Computed values

Ti6PdPt (space group Pm-3) by MACE-MPA-0 (machine-learned potential) => volume 16.0 Å³ per atom
VPdCoNi (space group Pmmm) by GGA-PBEsol => lowest optical phonon at the zone centre (negative if imaginary) 69.88 cm⁻¹
Sr3Fe2O4Cl2 (space group I4/mmm) by r²SCAN+rVV10 => formation energy -2.45 eV per atom
Sr2MgI6 (space group C2/m) by r²SCAN+D3(BJ) => bulk modulus 12 GPa
TaMn2Ga (space group P4/mmm) by SCAN => formation energy -0.17 eV per atom
Ga5AlN2As4 (space group Cm), uniaxial strain ∥ [001]: +1.5% by GGA-PBEsol => density of states within about 0.4 eV of the Fermi level 0.044 states/eV per atom, energy relative to the unstrained cell 1.556 meV/atom, uniaxial stress, positive in tension 1.953 GPa
SmPt2Zn2 (space group P4/mmm) by optPBE-vdW => calculated band gap 0.00 eV
YAgAl (space group P63/mmc), using the YZnAl cell parameters by BEEF-vdW => density of states within about 0.2 eV of the Fermi level 0.703 states/eV per atom
BaCaCu8As4 (space group C2/m), on the lattice of BaCaCu8P4 by HSE => calculated band gap 0.00 eV
Zr6GaP2 (space group P-62m), +1.5% (0001) biaxial strain by GGA-PBEsol => volume 19.1 Å³ per atom
Mn2Co3PtNi2 (space group Pmm2) by GGA-PBEsol => longitudinal speed of sound in a polycrystal 5.997 km/s, transverse speed of sound in a polycrystal 3.334 km/s, elastic Debye temperature 495.4 K
LiRuO3 (space group R-3c) by SevenNet-l3i5 (machine-learned potential) => volume 10.1 Å³ per atom
K2LiBi (space group Cmcm) by GGA-PBEsol => lowest optical phonon at the zone centre (negative if imaginary) 44.90 cm⁻¹
C5H4N2O3S2 (space group P-1), -2.4% (001) biaxial strain by rVV10 => volume 10.7 Å³ per atom; vs lab value: unstrained C5H4N2O3S2 (P-1): volume = 11.38 Å³/atom (293 K, diffraction)
Nb4W2CoNi (space group R-3m) by MACE-MPA-0 (machine-learned potential) => lowest optical phonon at the zone centre (negative if imaginary) 95.13 cm⁻¹
Mg2Pb2SnSe5 (space group I4/mmm) by GGA-PBEsol => volume 25.2 Å³ per atom
NiCo2HfO6 (space group R3), +2.4% (0001) biaxial strain by GGA-PBEsol (remark: doubtful) => hole mass (harmonic mean over directions) 4.739 m_e, largest spin moment on one atom 1.457 μB, energy relative to the unstrained cell 10.13 meV/atom
C14H12Br4 (space group P-1), at p = 0.5 GPa by HSE06+D3 => longest distance from H to its first shell of neighbours 1.086 Å, change in volume -4.460 %
CaZr4N5 (space group I4/m) by PET-OMat-S (machine-learned potential) => bulk modulus 207 GPa
Mn3Fe3Co2Pd2 (space group P4mm) by GGA-PBEsol => density of states within about 0.2 eV of the Fermi level 1.067 states/eV per atom, spin polarisation near the Fermi level -1.20 %, largest spin moment on one atom 3.346 μB
CdInSbSe (space group R3m) by SevenNet-l3i5 (machine-learned potential) => shear modulus (Hill average) 12.86 GPa, Young's modulus (Hill average) 34.91 GPa, elastic constant C11 59.64 GPa, elastic constant C12 32.76 GPa, elastic constant C13 29.25 GPa, elastic constant C33 64.63 GPa
Sc2Ni9Ga (space group P4/mmm), -1.2% biaxial strain in the (001) plane by HSEsol (remark: doubtful: the cells may be in different spin or electronic states, so their differences needn't come from the stated change) => density of states within about 0.4 eV of the Fermi level 0.304 states/eV per atom, spin polarisation near the Fermi level -52.01 %, largest spin moment on one atom 0.539 μB, energy relative to the unstrained cell 11.12 meV/atom, mean in-plane stress, positive in tension -2.949 GPa
Ni7Ge (space group P-6m2) by PET-OMat-S (machine-learned potential) => formation energy -0.10 eV per atom
InAsS2 (space group C2/m) by vdW-DF3-opt1 => calculated smallest direct gap 1.014 eV
Ruddlesden-Popper Ba2ZrO4, [001] axis strained by +3%, remaining dimensions unchanged by HSE06+BSE => reflectance at 589 nm 13.56 %, refractive index at 589 nm 2.166
Pt4SSe6Te (space group P3m1) by BEEF-vdW => calculated band gap 0.00 eV
Bi2Sb2STe5 (space group R3m), uniaxial strain ∥ [11-20]: +2% by PET-OMat-S+D3(BJ) (machine-learned potential) => energy relative to the unstrained cell 1.464 meV/atom, uniaxial stress, positive in tension 0.737 GPa
Y2FeNiGe4 (space group Amm2) by GGA-PBEsol => density of states within about 0.2 eV of the Fermi level 0.634 states/eV per atom, shear modulus (Hill average) 36.56 GPa, Young's modulus (Hill average) 98.95 GPa, Poisson's ratio (Hill average) 0.353, longitudinal speed of sound in a polycrystal 4.809 km/s, transverse speed of sound in a polycrystal 2.289 km/s
C4Cl3CoO4Ge (space group R3), at p = 1 GPa by r²SCAN+rVV10 => volume 17.4 Å³ per atom
C28H20N2O2S2 (space group P21/c), at 1 GPa by r²SCAN+D3(BJ) (remark: without LO-TO splitting) => highest zone-center phonon 3246 cm⁻¹
As2SnTeSe4 (space group P1) by PET-OMAD-S+D3(BJ) (machine-learned potential) => shear modulus (Hill average) 12.46 GPa, Young's modulus (Hill average) 31.44 GPa, Poisson's ratio (Hill average) 0.262, longitudinal speed of sound in a polycrystal 2.624 km/s, transverse speed of sound in a polycrystal 1.490 km/s, elastic Debye temperature 165.8 K
CuPtO3 (space group Cmmm) by r²SCAN-L (remark: doubtful: it includes the strain energy of another functional's geometry) => formation energy -0.67 eV per atom